{"formula": "CoB", "sg": "Cmcm", "xc": "PBE", "heat of formation [eV atom⁻¹]": -0.38}
{"formula": "Ba(OH)2·H2O", "sg": "Cm", "xc": "r²SCAN+rVV10", "mean atomic volume [Å³/atom]": 11.0}
{"formula": "BaSn2S4", "sg": "C2", "xc": "r2SCAN", "net magnetization [μ_B/atom]": 0.00}
{"formula": "Os2MnSb", "sg": "Fm-3m", "xc": "r2SCAN", "mean atomic volume [Å³/atom]": 15.2}
{"formula": "ordered Na0.5Li0.5MnN", "sg": "P4mm", "xc": "r²SCAN+rVV10", "heat of formation [eV atom⁻¹]": -0.37}
{"formula": "BiTaO4", "sg": "P21", "xc": "r2SCAN", "net magnetization [μ_B/atom]": 0.00}
{"formula": "GdPdAl2", "sg": "Cmcm", "xc": "PBE", "maximum atomic magnetic moment μ_max [μB]": 7.02, "μ_0M [T]": 1.10, "abs((N_↑ − N_↓)/(N_↑ + N_↓)) at E_F [%]": 34, "ferromagnetic stabilization energy relative to the lowest competing magnetic order [meV per magnetic atom]": 15}
{"formula": "SrPb3", "sg": "Pm-3m", "xc": "r²SCAN+rVV10", "mean atomic volume [Å³/atom]": 30.6, "measured": "SrPb3 (P4/mmm): volume = 30.84 Å³/atom (diffraction)"}